Relaxed structures from a DFT study of interstitial K in Bi2Se3 (R-3m)

They can include metastable forms and reference structures, such as a clean host or a free molecule. Learned potentials proposed many of the starting structures, and made any amorphous part.

A periodic cell (Bi20KSe30, charge +1), relaxed in r2SCAN+rVV10:
51
Lattice="-10.3616 3.5894 0 -4.1447 -4.7858 -9.76 -6.217 -5.9823 9.76" pbc="T T T"
Bi -12.421 -2.45 -7.889
Bi -8.359 -2.327 -7.869
Se -6.321 -3.617 -6.47
Se -12.339 -0.042 -6.475
Se -14.473 -3.564 -6.267
Se -10.356 -3.552 -6.273
K -4.138 -2.392 -4.883
Se -16.6 -4.779 -3.542
Se -12.431 -4.793 -3.541
Se -8.274 -4.772 -3.526
Se -10.356 -1.218 -3.489
Se -14.493 -1.314 -3.336
Se -6.304 -1.156 -3.293
Bi -18.666 -5.988 -2.003
Bi -14.538 -5.959 -2.016
Bi -10.361 -5.962 -2.009
Bi -6.254 -5.998 -1.941
Bi -12.386 -2.46 -1.893
Bi -8.341 -2.424 -1.875
Bi -10.284 1.128 -1.899
Bi -4.127 -2.399 -1.597
Se -8.302 -7.175 -0.033
Se -16.596 -7.104 -0.048
Se -12.453 -7.115 -0.032
Se -14.502 -3.565 -0.045
Se -10.36 -3.615 0.036
Se -6.196 -3.594 0.025
Se -12.407 -0.065 0.026
Se -8.263 -0.076 0.042
Se -4.144 0.004 0.027
Bi -10.373 -8.372 1.589
Bi -16.519 -4.755 1.869
Bi -8.245 -4.769 1.933
Bi -12.477 -4.72 1.885
Bi -2.059 -1.259 1.914
Bi -14.499 -1.219 2
Bi -10.322 -1.223 2.007
Bi -6.194 -1.193 1.996
Se -10.368 -5.865 3.327
Se -14.504 -5.963 3.482
Se -6.226 -5.995 3.519
Se -12.429 -2.387 3.534
Se -8.26 -2.401 3.536
Se -4.108 -2.398 3.519
Se -6.244 -3.587 6.234
Se -14.505 -3.629 6.265
Se -10.388 -3.617 6.259
Se -8.175 -7.151 6.463
Bi -8.294 -4.725 7.839
Bi -12.441 -4.73 7.881
Se -16.572 -2.398 9.726

A periodic cell (Bi38KSe57, charge +1), relaxed in r2SCAN+rVV10:
96
Lattice="-4.1447 9.5717 -9.76 -14.5063 3.5894 0 -4.1447 11.9646 9.76" pbc="T T T"
Se -18.63 13.164 -9.709
Bi -6.193 8.382 -7.753
Bi -16.57 11.951 -7.813
Bi -12.439 11.969 -7.809
Bi -8.288 11.998 -7.768
Se -16.569 14.364 -6.286
Se -12.45 14.398 -6.3
Se -8.308 14.389 -6.265
Se -4.117 7.163 -6.232
Se -14.492 10.77 -6.245
Se -10.366 10.799 -6.23
Se -6.205 10.802 -6.239
Se -4.144 9.597 -3.551
Se -10.373 5.951 -3.522
Se -6.213 5.954 -3.531
Se -16.592 9.572 -3.516
Se -12.461 9.59 -3.529
Se -8.298 9.58 -3.541
Se -14.527 13.192 -3.522
Se -10.366 13.197 -3.511
Se -6.206 13.193 -3.535
Se -16.561 16.789 -3.506
Se -8.294 16.767 -3.456
Se -12.416 16.655 -3.282
Bi -8.29 4.754 -1.994
Bi -4.139 4.784 -1.953
Bi -10.386 8.371 -2.008
Bi -6.205 8.372 -2.012
Bi -16.604 11.968 -1.967
Bi -12.472 12.001 -1.999
Bi -8.281 11.979 -2.004
Bi -18.625 15.583 -2.01
Bi -12.433 4.773 -1.931
Bi -14.514 8.391 -1.947
Bi -14.553 15.53 -1.884
Bi -10.308 15.517 -1.861
Bi -6.212 15.559 -1.937
Bi -16.634 19.141 -1.862
Bi -8.209 19.125 -1.842
Bi -12.426 19.138 -1.556
Se -12.453 7.177 -0.052
Se -8.293 7.171 -0.082
Se -4.15 7.187 -0.053
Se -14.554 10.808 -0.052
Se -10.378 10.781 -0.085
Se -6.202 10.775 -0.071
Se -10.355 3.544 -0.03
Se -6.216 3.59 -0.001
Se -2.078 3.637 0.029
Se -8.245 14.345 0.011
Se -16.59 14.372 -0.016
Se -12.478 14.372 -0.011
Se -18.64 17.935 0.016
Se -14.521 17.943 0.071
Se -10.345 17.936 0.083
Se -20.675 21.498 0.053
Se -16.573 21.53 0.053
Se -12.43 21.546 0.08
Bi -8.298 9.578 1.555
Bi -10.391 5.922 1.847
Bi -12.514 9.592 1.84
Bi -6.221 5.937 1.857
Bi -14.506 5.996 1.93
Bi -16.598 9.596 1.922
Bi -4.09 9.575 1.861
Bi -14.513 13.158 1.937
Bi -10.416 13.2 1.861
Bi -6.17 13.187 1.885
Bi -16.604 16.724 2.01
Bi -12.442 16.739 2.002
Bi -8.25 16.717 1.999
Bi -18.625 20.339 1.968
Bi -14.517 20.346 2.012
Se -10.467 8.333 3.258
Se -6.134 8.329 3.28
Se -8.308 12.062 3.281
Se -14.517 8.414 3.466
Se -16.589 11.979 3.489
Se -12.43 11.951 3.455
Se -18.668 15.517 3.506
Se -14.516 15.525 3.534
Se -10.357 15.521 3.51
Se -6.196 15.525 3.522
Se -12.425 19.138 3.541
Se -16.578 19.121 3.551
K -8.289 9.573 4.88
Se -14.496 10.755 6.27
Se -16.567 14.321 6.293
Se -12.415 14.327 6.264
Se -8.273 14.318 6.299
Se -18.659 17.942 6.286
Se -10.445 10.815 6.478
Se -6.111 10.812 6.501
Bi -14.487 13.138 7.837
Bi -10.357 13.207 7.901
Bi -6.187 13.223 7.912

A periodic cell (Bi20KSe30, charge +1), relaxed in r2SCAN+rVV10 with forces of up to 0.14 eV/Å left:
51
Lattice="-10.3616 3.5894 0 -4.1447 -4.7858 -9.76 -6.217 -5.9823 9.76" pbc="T T T"
Bi -12.373 -2.394 -7.887
Bi -8.249 -2.409 -7.863
Se -10.35 -3.591 -6.314
Se -6.172 -3.597 -6.337
Se -14.487 -3.353 -6.342
Se -12.37 -0.007 -6.321
Se -8.233 -4.816 -3.569
Se -10.392 -1.242 -3.572
Se -6.289 -1.197 -3.621
Se -14.487 -1.143 -3.536
Se -16.46 -4.789 -3.386
Se -12.446 -4.805 -3.399
Bi -8.299 -2.405 -2.05
Bi -18.667 -6.114 -1.993
Bi -10.232 -6.076 -1.982
Bi -4.158 -2.334 -2.024
Bi -10.383 1.168 -2.034
Bi -6.154 -5.869 -1.936
Bi -12.45 -2.303 -1.942
Bi -14.451 -5.993 -1.589
Se -10.366 -3.779 -0.196
Se -12.593 0.075 -0.165
Se -8.159 0.066 -0.18
Se -8.246 -7.222 -0.125
Se -6.229 -3.587 -0.064
Se -4.141 0.033 -0.069
Se -16.554 -7.236 -0.021
Se -12.345 -7.24 -0.016
Se -14.47 -3.544 -0.001
K -10.365 -1.218 1.389
Bi -8.292 -4.853 1.794
Bi -2.108 -1.179 1.845
Bi -6.184 -1.142 1.825
Bi -10.293 -8.409 1.917
Bi -16.519 -4.793 1.91
Bi -12.368 -4.821 1.866
Bi -14.517 -1.148 1.906
Se -14.477 -5.989 3.419
Se -10.322 -5.999 3.435
Se -6.235 -5.996 3.403
Se -12.596 -2.5 3.45
Se -8.107 -2.516 3.35
Se -4.101 -2.337 3.436
Bi -10.309 -1.161 4.625
Se -8.284 -7.18 6.18
Se -14.543 -3.68 6.171
Se -6.128 -3.733 6.168
Se -10.285 -3.516 6.309
Bi -12.491 -4.847 7.744
Bi -8.172 -4.818 7.751
Se -16.508 -2.413 9.642

A periodic cell (Bi20KSe30, charge +1), relaxed in HSE06:
51
Lattice="-10.3616 3.5894 0 -4.1447 -4.7858 -9.76 -6.217 -5.9823 9.76" pbc="T T T"
Bi -12.417 -2.446 -7.896
Bi -8.352 -2.33 -7.879
Se -6.317 -3.62 -6.515
Se -12.34 -0.038 -6.518
Se -14.47 -3.57 -6.314
Se -10.352 -3.554 -6.32
K -4.139 -2.392 -4.883
Se -16.599 -4.785 -3.503
Se -12.43 -4.795 -3.492
Se -8.279 -4.779 -3.473
Se -10.359 -1.216 -3.431
Se -14.503 -1.314 -3.288
Se -6.303 -1.161 -3.249
Bi -18.668 -5.983 -1.986
Bi -14.539 -5.956 -1.994
Bi -10.363 -5.964 -1.989
Bi -6.253 -6.002 -1.928
Bi -12.397 -2.457 -1.877
Bi -8.34 -2.418 -1.864
Bi -10.292 1.132 -1.888
Bi -4.135 -2.395 -1.566
Se -8.306 -7.179 -0.025
Se -16.597 -7.107 -0.049
Se -12.443 -7.124 -0.025
Se -14.5 -3.566 -0.042
Se -10.36 -3.613 0.035
Se -6.193 -3.59 0.018
Se -12.418 -0.056 0.017
Se -8.263 -0.073 0.042
Se -4.141 -0.003 0.023
Bi -10.365 -8.374 1.559
Bi -16.521 -4.763 1.856
Bi -8.247 -4.769 1.92
Bi -12.464 -4.724 1.869
Bi -2.063 -1.263 1.907
Bi -14.497 -1.215 1.982
Bi -10.323 -1.224 1.987
Bi -6.192 -1.195 1.979
Se -10.357 -5.865 3.28
Se -14.502 -5.963 3.423
Se -6.22 -5.991 3.464
Se -12.432 -2.386 3.484
Se -8.261 -2.396 3.493
Se -4.11 -2.401 3.481
Se -14.506 -3.626 6.314
Se -10.389 -3.609 6.307
Se -6.245 -3.582 6.272
Se -8.18 -7.15 6.508
Bi -8.292 -4.722 7.847
Bi -12.441 -4.735 7.889
Se -6.213 -5.98 9.73

A periodic cell (Bi20KSe30, net moment 1 μB), relaxed in HSE06:
51
Lattice="-10.3616 3.5894 0 -4.1447 -4.7858 -9.76 -6.217 -5.9823 9.76" pbc="T T T"
Bi -12.418 -2.447 -7.912
Bi -8.356 -2.33 -7.891
Se -6.307 -3.612 -6.528
Se -12.354 -0.034 -6.53
Se -14.472 -3.565 -6.325
Se -10.357 -3.558 -6.331
K -4.14 -2.393 -4.884
Se -16.604 -4.781 -3.49
Se -12.429 -4.795 -3.487
Se -8.28 -4.774 -3.473
Se -10.35 -1.22 -3.43
Se -14.489 -1.295 -3.276
Se -6.289 -1.165 -3.238
Bi -18.669 -5.984 -1.977
Bi -14.54 -5.955 -1.994
Bi -10.367 -5.963 -1.984
Bi -6.256 -5.996 -1.924
Bi -12.386 -2.455 -1.873
Bi -8.336 -2.424 -1.856
Bi -10.288 1.132 -1.877
Bi -4.128 -2.398 -1.56
Se -16.596 -7.102 -0.05
Se -8.296 -7.168 -0.035
Se -12.457 -7.109 -0.033
Se -14.502 -3.562 -0.042
Se -10.359 -3.617 0.034
Se -6.202 -3.601 0.027
Se -12.404 -0.07 0.027
Se -8.263 -0.078 0.043
Se -4.142 0.011 0.027
Bi -10.371 -8.371 1.553
Bi -16.525 -4.756 1.848
Bi -8.243 -4.774 1.916
Bi -12.474 -4.725 1.864
Bi -2.056 -1.261 1.891
Bi -14.493 -1.216 1.977
Bi -10.321 -1.225 1.987
Bi -6.191 -1.196 1.97
Se -10.372 -5.884 3.269
Se -14.509 -5.96 3.422
Se -6.219 -5.995 3.464
Se -12.432 -2.385 3.48
Se -8.256 -2.399 3.482
Se -4.107 -2.399 3.465
Se -14.503 -3.623 6.324
Se -10.388 -3.615 6.317
Se -6.247 -3.585 6.289
Se -8.191 -7.157 6.521
Bi -12.441 -4.733 7.904
Bi -8.299 -4.723 7.862
Se -16.573 -2.405 9.727

A periodic cell (Bi20KSe30, charge +1), relaxed in DD-RSH-CAM:
51
Lattice="-10.3616 3.5894 0 -4.1447 -4.7858 -9.76 -6.217 -5.9823 9.76" pbc="T T T"
Bi -12.418 -2.447 -7.893
Bi -8.352 -2.329 -7.876
Se -6.321 -3.622 -6.503
Se -12.335 -0.04 -6.506
Se -14.47 -3.569 -6.299
Se -10.352 -3.552 -6.304
K -4.139 -2.392 -4.883
Se -16.601 -4.786 -3.52
Se -12.43 -4.796 -3.507
Se -8.278 -4.779 -3.489
Se -10.359 -1.218 -3.447
Se -14.502 -1.318 -3.3
Se -6.308 -1.159 -3.261
Bi -18.669 -5.983 -1.992
Bi -14.54 -5.956 -2
Bi -10.362 -5.965 -1.994
Bi -6.254 -6.002 -1.932
Bi -12.395 -2.457 -1.881
Bi -8.341 -2.42 -1.867
Bi -10.291 1.131 -1.892
Bi -4.135 -2.394 -1.571
Se -8.304 -7.179 -0.026
Se -16.597 -7.106 -0.048
Se -12.444 -7.122 -0.025
Se -14.5 -3.565 -0.044
Se -10.361 -3.614 0.037
Se -6.194 -3.591 0.018
Se -12.416 -0.057 0.017
Se -8.263 -0.075 0.041
Se -4.14 0.001 0.025
Bi -10.365 -8.374 1.564
Bi -16.52 -4.761 1.859
Bi -8.246 -4.769 1.924
Bi -12.466 -4.724 1.873
Bi -2.063 -1.265 1.909
Bi -14.497 -1.214 1.987
Bi -10.323 -1.224 1.993
Bi -6.191 -1.196 1.985
Se -10.358 -5.86 3.292
Se -14.502 -5.961 3.438
Se -6.22 -5.99 3.48
Se -12.431 -2.385 3.499
Se -8.259 -2.395 3.511
Se -4.109 -2.4 3.499
Se -14.507 -3.628 6.298
Se -10.389 -3.611 6.292
Se -6.246 -3.583 6.255
Se -8.176 -7.147 6.496
Bi -8.292 -4.72 7.844
Bi -12.441 -4.734 7.886
Se -16.575 -2.394 9.729

A periodic cell (Bi20KSe30, net moment 1 μB), relaxed in DD-RSH-CAM:
51
Lattice="-10.3616 3.5894 0 -4.1447 -4.7858 -9.76 -6.217 -5.9823 9.76" pbc="T T T"
Bi -12.418 -2.449 -7.908
Bi -8.357 -2.328 -7.887
Se -6.31 -3.614 -6.517
Se -12.349 -0.036 -6.518
Se -14.472 -3.564 -6.311
Se -10.356 -3.556 -6.316
K -4.14 -2.393 -4.884
Se -16.606 -4.782 -3.506
Se -12.43 -4.796 -3.502
Se -8.28 -4.774 -3.488
Se -10.351 -1.221 -3.445
Se -14.488 -1.3 -3.289
Se -6.295 -1.162 -3.25
Bi -18.67 -5.984 -1.983
Bi -14.54 -5.955 -2.001
Bi -10.366 -5.964 -1.99
Bi -6.257 -5.996 -1.929
Bi -12.385 -2.455 -1.877
Bi -8.337 -2.426 -1.86
Bi -10.286 1.13 -1.88
Bi -4.127 -2.398 -1.566
Se -16.597 -7.101 -0.051
Se -8.295 -7.168 -0.035
Se -12.458 -7.108 -0.034
Se -14.502 -3.561 -0.043
Se -10.359 -3.619 0.035
Se -6.204 -3.602 0.027
Se -12.402 -0.072 0.027
Se -8.263 -0.08 0.043
Se -4.142 0.014 0.028
Bi -10.372 -8.372 1.559
Bi -16.524 -4.755 1.852
Bi -8.243 -4.773 1.921
Bi -12.475 -4.724 1.869
Bi -2.056 -1.262 1.894
Bi -14.494 -1.215 1.982
Bi -10.32 -1.226 1.993
Bi -6.19 -1.196 1.976
Se -10.373 -5.879 3.281
Se -14.509 -5.958 3.437
Se -6.22 -5.995 3.479
Se -12.431 -2.385 3.495
Se -8.254 -2.398 3.498
Se -4.106 -2.397 3.481
Se -14.504 -3.624 6.309
Se -10.388 -3.616 6.303
Se -6.248 -3.587 6.272
Se -8.188 -7.155 6.51
Bi -12.441 -4.731 7.9
Bi -8.298 -4.722 7.859
Se -16.573 -2.408 9.725
